First-principles data

| formula | symmetry | theory | volume per atom [Å^3/atom] | experimental value |
|---|---|---|---|---|
| KRhF7 | C2/m | r2SCAN meta-GGA | 15.0 | - |
| rhombohedral Au3Cs2S2F | R-3m | DFT (PBE) | 32.9 | - |
| La2AuIn | P4/mmm | r2SCAN meta-GGA | 28.8 | - |
| tetragonal LiGe | I41/a | r2SCAN meta-GGA | 17.1 | volume 17.23 Å³/atom (293 K, diffraction) |
| cubic Rb8O3 | Pm-3m | r²SCAN+rVV10 | 30.9 | - |
| tetragonal Fe2RbCl2F5 | I4/mmm | r²SCAN+rVV10 | 17.2 | - |
| cubic FeCuTl2Cl6 | Fm-3m | r²SCAN+U+rVV10 | 22.9 | - |
| tetragonal Ag2KSiTe4 | I-42m | r2SCAN meta-GGA | 31.4 | - |
| tetragonal CrBa4F10 | I4 | r²SCAN+U | 20.1 | - |
| Na2Be2AsP | P-6m2 | HSEsol | 17.6 | - |
| rhombohedral ZrIBr | R-3 | r²SCAN+rVV10 | 31.4 | - |
| orthorhombic Mn3Li2S4 | Pban | r²SCAN+rVV10 | 20.0 | - |